When Sc2FeCo3 (R-3m) (-1.6% biaxial strain in the (0001) plane) is calculated with MACE-MPA-0 (machine-learned potential), the atomic volume is 13.6 Å3/atom.
We ran optPBE-vdW on Cu3Zn4 (I4/mmm) and found that its atomic volume is 13.6 Å3/atom.
We ran BEEF-vdW on BiRuO3 (Pm-3m) and found that its atomic volume is 12.9 Å3/atom.
We ran PET-MAD-S 1.6 (machine-learned potential) on Al3P2As (P3m1) (at 1 GPa) and found that its atomic volume is 21.0 Å3/atom.
We ran r2SCAN+D3(BJ) on Bi4SSeTe4 (Pm) and found that its atomic volume is 32.8 Å3/atom.
We ran DFT-LDA on CdGaInO4 (R3m) and found that its atomic volume is 12.5 Å3/atom.
As measured, unstrained TeO2 (Pbca) has a volume of 15.36 Å³/atom (diffraction). We ran r2SCAN+D3(BJ) on tellurite (tellurium dioxide) (biaxially strained by -3% in the (001) plane) and found that its atomic volume is 14.7 Å3/atom.
We ran SevenNet-l3i5 (machine-learned potential) on InNb2PdV2 (Cmm2) (remark: doubtful: it relaxed to a cell whose proportions differ from the given one's by over 8%) and found that its atomic volume is 16.7 Å3/atom.